formula & symmetry & case & method & computed energy band gap [eV] & observed \\
\hline
W3MoC4 & P-6m2, No. 187 & (11-20) surface, 4.3 Å slab & HSE06 & 0.00 & - \\
orthorhombic Cu2GeSe3 & - & (010) surface, 5.8 Å slab & PBEsol & 0.00 & bulk Cu2GeSe3 (Imm2): band gap = 0.8 eV (thermal gap) \\
Rb2KRhCl6 & P-3m1 & (10-10) surface, 12.1 Å film & r2SCAN & 2.22 & - \\
Zr8Au & I4/mmm, No. 139 & - & LDA & 0.00 & - \\
PtNiF2 & R-3m & (11-20) surface, 8.4 Å film & mBEEF & 0.00 & - \\
VO & R-3m, No. 166 & - & PBEsol & 0.00 & - \\
RuO2 & C2/m, No. 12 & (001) surface, 10.8 Å slab & HSE03 & 0.00 & bulk RuO2 (P42/mnm): band gap = 0 eV (a metal, no gap) \\
YZrN2 & P4/mmm, No. 123 & (110) surface, 7.0 Å slab & HSE06 & 0.00 & - \\
PuCl3 & P63/m, No. 176 & (0001) surface, 4.2 Å slab & LDA+U+SOC & 3.04 & - \\
SmRu2Si2 & I4/mmm, No. 139 & (100) surface, 4.2 Å slab & r2SCAN & 0.00 & - \\
BaAl2S4 & - & (100) slab, thickness ≈ 8 Å, indices referred to the ordered cell & HISS & 5.02 & - \\
Cs2AuMnBr6 & I4/mmm, No. 139 & (100) surface, 3.9 Å slab & r2SCAN & 0.97 & - \\